Simulation summary

We ran DFT-r2SCAN on Cr3 O19 P5 Rb1 (Cm) and found that its net spin moment is 0.21 μB per atom. When Al1 Ga1 In1 N3 (P3m1) is calculated with PET-MAD-S 1.6 (machine-learned potential), the bulk elastic modulus is 238 GPa. When Co6 Fe3 Ge1 Si2 (P-3m1) is calculated with MACE-MPA-0 (machine-learned potential), the frequency of the lowest Γ-point optical mode (negative values denote imaginary frequencies) is 87.38 cm⁻¹. When ordered WSe1.25Te0.75 (P3m1) (-1.5% uniaxial strain along [1-100], other dimensions held) is calculated with RPBE (remark: doubtful), the effective mass of electrons is 0.45 m0. When ordered Sn1.5Ge0.5C (Imm2) is calculated with PBE+D3, the frequency of the lowest Γ-point optical mode (negative values denote imaginary frequencies) is 61.35 cm⁻¹. We ran DFT-PBEsol on an atomically thin sheet of germanium monosulfide and found that its IP is 4.60 eV. Measurements on LaNbO4 (C2/c) find an optical gap of 4.35 eV (from a fit that allows for excitons, at an unstated temperature, by diffuse reflectance, on a powder). When lanthanum niobate (P-4m2) is calculated with DFT (LDA), the calculated VBM–CBM gap is 1.32 eV. When a sheet of HfZrSe4 is calculated with DFT-PBE, the IP is 5.70 eV. When 4H-zinc sulfide (P63mc) (+1.5% biaxial strain in the (0001) plane, other dimensions held) is calculated with Stillinger-Weber (force field), the ΔE vs. the undeformed cell is 4.312 meV per atom and the average of the two in-plane principal stresses (tension taken as positive) is 2.249 GPa. When Mo1 Se2 Te2 W1 (P3m1) (-1.5% biaxial strain in the (0001) plane) is calculated with DFT-HSE06 (remark: doubtful: the k-points may have missed a band edge, or a crossing of bands), the calculated VBM–CBM gap is 1.07 eV. When BST50 (P4/mmm) (+1.5% shear strain between [110] and [001]) is calculated with GLLB-SC (remark: doubtful: the result may have an error that comes from the set-up or the analysis), the effective mass of electrons is 0.77 m0. We ran WC on ordered Sc0.5In0.5N (P3m1) (-2% biaxial strain in the (0001) plane) and found that its calculated VBM–CBM gap is 1.43 eV.